Simulation summary

ordered Sn0.2Ge0.4Si0.4 (R3m), under an applied pressure of 4 GPa
functional: r2SCANh
calculated Eg (direct): 0.723 eV

Pt3PdGeSi3 (Pm), on the lattice of Pt3NiGeSi3
functional: GGA-PBE
average nearest-neighbour interatomic distance: 2.434 Å
mean Pd-site bond distance (CN = 10): 2.676 Å

Li2CdSiTe4 (I-4), +4.5% shear deformation between [100] and [001]
functional: GGA-PBEsol
remark: doubtful
electron effective mass m*: 0.60 m_e

ordered LaSe0.75S0.25 (Pm-3m)
functional: PET-OMat-S (machine-learned potential)
cell volume per atom: 27.7 Å³/atom

cubic lanthanum(III) oxide
functional: PET-MAD-S 1.6 (machine-learned potential)
cell volume per atom: 18.2 Å³/atom
lab value: volume = 18.62 Å³/atom (diffraction)

Ta2NbC3 (P-6m2), -3% uniaxial strain along [0001], other dimensions held
functional: r²SCAN
remark: doubtful: the k-mesh, or the interpolation on it, may be too coarse
average nearest-neighbour interatomic distance: 2.133 Å
minimum first-shell distance around C: 2.129 Å
distance from carbon to the furthest atom in its first coordination sphere: 2.143 Å

Ba2CeMoS6 (P4/mmm)
functional: LAK
calculated bandgap energy: 0.00 eV

AlB3N3P (Cm)
functional: HSE06@PBE
calculated bandgap energy: 1.40 eV

MnNi2Zn (Pmmm), +3% shear deformation between [010] and [100]
functional: r2SCAN+rVV10
calculated bandgap energy: 0.00 eV

Ge2HfN4 (Pm)
functional: GGA-PBE
remark: doubtful
hole effective mass (harmonic mean over directions): 2.472 m_e

InB2P3 (Cmcm)
functional: rev-vdW-DF2
DOS near EF (about ±0.4 eV): 0.165 states/eV per atom

NbZr2N3 (P-3m1)
functional: TPSS
formation enthalpy: -1.56 eV atom⁻¹